Calculated properties

α-MoSi<sub>2</sub> in #139 by vdW-DF2 => C33 402 GPa, C44 159 GPa, C66 156 GPa; vs measured: C33 = 514.5 GPa, C44 = 204.2 GPa, C66 = 200 GPa (C11b, single crystal, 0 K values)
monoclinic K<sub>2</sub>Mo<sub>3</sub>O<sub>10</sub> in #15 by RPBE (remark: it relaxed far from the starting structure) => calculated direct gap E<sub>g</sub>^dir 3.46 eV
wurtz-stannite Cu<sub>2</sub>ZnSiS<sub>4</sub> by B3LYP => unit-cell edge length a 7.466 Å, unit-cell edge length b 6.589 Å, unit-cell edge length c 6.241 Å; vs measured: a = 7.437, b = 6.4, c = 6.139 Å (296 K, diffraction, on the paper's own axes)
B2 CsI by MS2 => longitudinal sound velocity 2.19 km/s, shear sound velocity 1.27 km/s, Debye temperature θ<sub>D</sub> 114 K; vs measured: longitudinal speed of sound = 2.212 km/s (CsCl structure, polycrystal, derived from elastic constants and density, VRH average), transverse speed of sound = 1.267 km/s (CsCl structure, polycrystal, derived from elastic constants and density, VRH average), Debye temperature = 124 K (single crystal, calorimetric, specific heat at 1.7-20 K)
cubic Laves phase NbCr<sub>2</sub> by AM05 => total magnetic moment per atom 0.00 μB/atom
B2 CoAl in #221 by B3LYP => bulk modulus B<sub>0</sub> 129 GPa; vs measured: bulk modulus = 162 GPa (CsCl type)
monoclinic CsBa<sub>2</sub>SnS<sub>4</sub>Cl in #14, at the r2SCAN+rVV10 geometry by r2SCANh => calculated band gap 3.79 eV; vs measured: CsBa2SnS4Cl (α, monoclinic): band gap = 2.6 eV
half-Heusler LiCdP in F-43m by HSE06+D3 => calculated band gap 1.66 eV; vs measured: band gap = 1.3 eV (half-Heusler)
1T-ZrSe<sub>2</sub> in #164 by PBE => unit-cell edge length a 3.798 Å, unit-cell edge length c 6.883 Å; vs measured: a = 3.77 Å (CdI2 type)
orthorhombic CoNb<sub>2</sub>O<sub>6</sub> in #60 by r2SCAN+rVV10, with HSE06's ε∞ => static relative permittivity 23.7; vs measured: static permittivity = 22 (ceramic, at 6.7 GHz)
orthorhombic In<sub>2</sub>Te<sub>3</sub> in #44 by optB88-vdW => calculated band gap 0.00 eV; vs measured: In2Te3 (high-temperature, sphalerite, F-43m): band gap = 1.04 eV (298 K)
trigonal Pt<sub>2</sub>Al<sub>3</sub> in #164 by AM05 => E<sub>form</sub> -0.96 eV per atom; vs measured: formation enthalpy = -475 kJ/mol, or -0.9846 eV/atom (quoted from the de Boer and Pretorius compilations)